Calculated properties

formula  symmetry  case  theory  remark  result  expt.
Pt4Pd3NiSi8  Pm  +2% biaxial strain in the (001) plane  DFT (r2SCAN)  -  cell parameter a 6.115 Å; b-axis length 3.589 Å; unit cell dimension c 10.90 Å; ρ$_{calc}$ 9.604 g/cm^3; average nearest-neighbor distance 2.410 Å; d$_{min}$(Ni–first shell) 2.353 Å  -
rhombohedral Sb$_{2}$Se$_{3}$  -  -  PBE+D3(BJ)  -  ρ$_{calc}$ 6.075 g/cm^3; average nearest-neighbor distance 2.836 Å; cell parameter a 4.024 Å; unit cell dimension c 28.09 Å; Sb-site bond length averaged over the 6 nearest neighbours 2.889 Å  Sb2Se3 (Pnma): density = 5.81 g/cm³ (300 K); Sb2Se3 (R-3m): a = 4.02 Å (film, 15 nm, RHEED)
ordered Cs$_{0.75}$Rb$_{0.25}$F  Cmmm  [100] axis strained uniaxially by -1.5%  PET-MAD-S 1.6 (machine-learned potential)  -  V/N 25.9 A^3/atom  -
Pd$_{5}$PtMn$_{2}$  P4/mmm  -  PET-OMat-S (machine-learned potential)  -  ΔE$_{f}$ -0.27 eV atom⁻¹  -
ordered GaTe$_{0.25}$Se$_{0.5}$S$_{0.25}$  R3m  ε$_{biax}$ = +4.5% in the (0001) plane, all other strains zero  PBE+D3(BJ)  -  E$_{strained}$ − E$_{unstrained}$ 30.59 meV atom⁻¹; mean in-plane stress σ$_{∥}$ (positive = tensile) 4.090 GPa  -
HgTi$_{3}$  Pm-3m  -  DFT (r2SCAN)  -  electronic DOS in a window of about ±0.2 eV centered on the Fermi energy 1.213 states/eV per atom; average band velocity magnitude at E$_{F}$ 2.251 10⁵ m/s; Voigt–Reuss–Hill shear modulus 54.48 GPa; Young's modulus E in the Hill approximation 142.7 GPa; elastic modulus C$_{11}$ 181.5 GPa; elastic modulus C$_{12}$ 96.72 GPa  -
WTeO$_{6}$  P4/mmm  -  DFT (PBEsol)  doubtful  harmonic mean of the directional hole effective masses 1.383 m0  -
MoW$_{2}$Si$_{6}$  C2/m  (010) biaxial strain, ε = +1%  DFT (PBEsol)  -  frequency of the lowest Γ-point optical mode (negative values denote imaginary frequencies) 127.0 1/cm  -